crystal; symmetry; system; method; remark; result; measured
PbCdPF; P4/nmm; neutral point defect Pb_P, 32-atom cell; rVV10; doubtful; "net spin moment of the cell 0.184 μB; largest spin moment on one atom 0.031 μB"; -
Cd2Zn3S4Se; R3m; -; Stillinger-Weber (force field); -; volume 22.4 Å³/atom; -
wurtzite boron monophosphide; P6_3mc; (10-10)-oriented surface, 11.0 Å film; PBE+D4; -; electron affinity 4.49 eV; -
FeNiB2; P2_1/m; (010)-oriented surface, 9.0 Å film; DFT (PBE); -; work function 5.27 eV; -
AlB5N6; Cm; -; r²SCAN+rVV10; -; theoretical band gap 3.10 eV; -
molybdenum monoboride (MoB); I4_1/amd; (110)-oriented surface, 6.6 Å film; DFT (PBEsol); -; surface energy 3.00 J/m2; -
β-TaNO; P21/c; -; HSE06@PBE; -; theoretical smallest direct gap 3.527 eV; smallest direct gap = 2.67 eV (powder, optical)
Cs2LiGaCl6; R-3m; -; DFT (PBEsol); -; electron effective mass 0.77 m_e; -
MgZnO2; Pmc21; (010) surface, 5.6 Å film; DFT (PBEsol); -; electron affinity 3.40 eV; -
Ga3Al2P4As; Cm; (010)-oriented surface, 5.8 Å film; WC; doubtful: it includes the strain energy of another functional's geometry; surface energy 0.92 J/m2; -
CaPd3O4; Pm-3n; H substituting for O, 1 in 16; DFT (PBEsol); -; density of states within about 0.4 eV of the Fermi level 0.263 states/eV per atom; -
indium(III) arsenide (InAs); P3m1; neutral point defect V_In, under +2% of biaxial strain in the (0001) plane, 36-atom cell; DFT (PBEsol); -; "mean outward shift of the defect site's first shell of neighbours -0.240 Å; largest shift of a host atom 0.414 Å"; -
orthorhombic nickel monogermanide; Pnma; -; DFT (PBEsol); -; formation energy -0.37 eV/atom; -
Au5Ga; R32; neutral point defect V_Au (next to 10 Au and 2 Ga), 24-atom cell; DFT (PBEsol); -; "mean outward shift of the defect site's first shell of neighbours -0.073 Å; largest shift of a host atom 0.166 Å"; -
B20 chromium monosilicide; -; (001)-oriented surface, 4.6 Å film; DFT (PBE); -; work function 4.61 eV; CrSi (P213): work function = 3.47 eV (298 K)
ThGe2; Cmmm; (100) surface, 6.0 Å film; DFT (PBEsol); -; density of states within about 0.2 eV of the Fermi level 0.935 states/eV per atom; -
Sb8S6Te5Se; Pm; -; PBE+D3(BJ); -; electron effective mass 0.25 m_e; -
Sc2ZrAs2Se2; Pmmm; neutral Se vacancy (next to 2 Sc and 2 Zr), 28-atom cell; DFT (LDA); -; density of states within about 0.4 eV of the Fermi level 0.337 states/eV per atom; -
In6Ga2Te7S; Amm2; -; DFT (r2SCAN); -; theoretical band gap 0.21 eV; -
TaNb3; Fm-3m; -; DFT (PBE); -; bulk modulus 177 GPa; -
rock-salt lead(II) selenide; Fm-3m; (110)-oriented surface, 11.0 Å film; DFT (PBE); -; "mean distance to the nearest neighbour 2.982 Å; distance between the film's outermost nuclei 8.645 Å; shortest distance between two atoms 2.935 Å"; -
Cu3Au-type HfRh3; -; (111)-oriented surface, 4.5 Å film; AM05; -; density of states within about 0.2 eV of the Fermi level 1.225 states/eV per atom; -
PtSn4; Ccce; -; DFT (PBE); -; density of states within about 0.2 eV of the Fermi level 0.347 states/eV per atom; -
Hf2ZrS3Se3; -; two-dimensional (2D) nanosheet; PBE0@PBE; -; ionization potential 6.66 eV; -
hexagonal-diamond Ge; P63/mmc; (0001) surface, 13.2 Å film, hydrogen-capped; WC; -; ionization potential 4.14 eV; -
Hf5Sb4; P63/mcm; Zr substituting for Hf (14-fold site), 1 in 20; DFT (PBE); -; "lattice constant a 8.778 Å; lattice constant c 5.909 Å; mean distance from the doped site to its 14 nearest neighbours 3.250 Å; change in volume per atom 0.093 %"; -
In6TeSSe4; Cm; two-dimensional (2D) nanosheet, 2 layers; PBE+D3(BJ); -; "mean distance to the nearest neighbour 2.679 Å; height between the outermost atoms 25.54 Å; mean spacing of the layers 13.33 Å"; -
Na6Sn2S7; C2/c; -; DFT (PBE); -; "lattice constant a 9.552 Å; lattice constant b 10.81 Å; lattice constant c 15.33 Å; β of the conventional cell 105.0 °"; a = 9.395, b = 10.719, c = 15.671 Å (structure determination, on the paper's own axes)
HgMg2ZnS2Te2; P1; -; MACE-MPA-0+D3(BJ) (machine-learned potential); -; volume 27.1 Å³/atom; -
Mg2GeSiN4; Pc; -; DFT (PBEsol); -; "lattice constant a 5.086 Å; lattice constant b 5.387 Å; lattice constant c 8.275 Å; density 3.806 g/cm³; mean distance to the nearest neighbour 1.843 Å; β of the conventional cell 127.8 °"; -
alpha-germanium(IV) nitride; -; neutral point defect V_Ge (site 2 of 2), 28-atom cell; DFT (r2SCAN); doubtful; largest spin moment on one atom 0.654 μB; -
chalcopyrite CuGaSe2; I-42d; Zn substituting for Ga, 1 in 8; PBE+D3(BJ); -; "theoretical widest gap near the Fermi level 0.260 eV; theoretical gap between filled and empty levels 0.000 eV"; undoped CuGaSe2 (chalcopyrite, I-42d): band gap = 1.68 eV